We ran MACE-MPA-0 (machine-learned potential) on MnOTe in Imm2 (remark: doubtful; without LO-TO splitting) and found that its highest-frequency Γ mode without LO–TO splitting is 462 1/cm. When w-InN (+1% biaxial strain parallel to (112̄0), zero out-of-plane strain) is calculated with PW91 (remark: without LO-TO splitting), the highest-frequency Γ mode without LO–TO splitting is 514 1/cm. Experimentally, InN (F-43m) has a highest zone-centre phonon of 457 cm⁻¹ (film, Raman scattering). When ordered Mg₀.₇₅Zn₀.₂₅O in Pmm2 (biaxially strained by +1.5% in the (010) plane) is calculated with PBEsol (remark: without LO-TO splitting), the highest-frequency Γ mode without LO–TO splitting is 530 1/cm. We ran SevenNet-l3i5 (machine-learned potential) on Mg₃NiSi₂O₈ in Pmc2₁ (remark: without LO-TO splitting) and found that its highest-frequency Γ mode without LO–TO splitting is 930 1/cm. We ran PBEsol on ordered Ge₀.₇₅Si₀.₂₅ in P4̄m2 (remark: without LO-TO splitting) and found that its highest-frequency Γ mode without LO–TO splitting is 399 1/cm. When a two-dimensional structure of GeSnS₂Se₂ is calculated with PBE (remark: without LO-TO splitting), the highest-frequency Γ mode without LO–TO splitting is 336 1/cm. When Mg₃P₂ in P3̄m1 is calculated with PBE (remark: without LO-TO splitting), the highest-frequency Γ mode without LO–TO splitting is 337 1/cm. We ran MACE-MPA-0 (machine-learned potential) on SrScGaO4 in I4mm (remark: without LO-TO splitting) and found that its highest-frequency Γ mode without LO–TO splitting is 721 1/cm. When Pb2AlNbO6 in P4/mmm (+1% biaxial strain in the (001) plane) is calculated with PBE (remark: without LO-TO splitting), the highest-frequency Γ mode without LO–TO splitting is 701 1/cm. We ran PBEsol on LaYAl₂O₆ in R32 (+2.4% [112̄0] uniaxial strain) (remark: without LO-TO splitting) and found that its highest-frequency Γ mode without LO–TO splitting is 738 1/cm. When ordered AlP₀.₅As₀.₅ in R3m is calculated with SevenNet-0 (machine-learned potential) (remark: without LO-TO splitting), the highest-frequency Γ mode without LO–TO splitting is 404 1/cm. We ran PBEsol on LaLi2In in Fm-3m (at 1 GPa) (remark: without LO-TO splitting) and found that its highest-frequency Γ mode without LO–TO splitting is 326 1/cm. When Ba2LaNbO6 in Fm-3m is calculated with PBEsol (remark: without LO-TO splitting), the highest-frequency Γ mode without LO–TO splitting is 802 1/cm. When IrCu in P6̄m2 (biaxially strained by +1.5% in the (0001) plane) is calculated with PET-OMat-S (machine-learned potential) (remark: without LO-TO splitting), the highest-frequency Γ mode without LO–TO splitting is 230 1/cm. We ran SevenNet-l3i5 (machine-learned potential) on FeRuCo6Si8 in R3 (remark: without LO-TO splitting) and found that its highest-frequency Γ mode without LO–TO splitting is 435 1/cm. When MnHg in Pm-3m (on the lattice of MnPd) is calculated with PBEsol (remark: without LO-TO splitting), the highest-frequency Γ mode without LO–TO splitting is 225 1/cm.